Calculated properties

We ran LDA on substitutional Hf in molybdenum (1 of 32 replaced) and found that its unit-cell edge length a is 3.118 Å, its average distance from the dopant site to its 8 nearest neighbors is 2.744 Å and its relative change in mean atomic volume is 0.750 %.

When LiBGeO4 [No. 82] is calculated with PBE, the unit-cell edge length a is 4.551 Å and the cell parameter along the c axis is 6.989 Å. When it is measured, a = 4.502, c = 6.901 Å (single crystal, single-crystal XRD).

We ran PBEsol on Si-site Al (site 1 of 4) in HfSiC2 [No. 8] (1 of 12 replaced) and found that its unit-cell edge length a is 5.735 Å, its cell parameter along the b axis is 3.311 Å, its cell parameter along the c axis is 22.14 Å, its average distance from the dopant site to its 4 nearest neighbors is 2.069 Å and its relative change in mean atomic volume is 0.422 %.

We ran rev-vdW-DF2 on S-site As in 2H-tungsten disulfide [No. 194] (1 of 16 replaced) and found that its unit-cell edge length a is 3.188 Å, its cell parameter along the c axis is 12.25 Å, its average distance from the dopant site to its 3 nearest neighbors is 2.544 Å and its relative change in mean atomic volume is -0.002 %.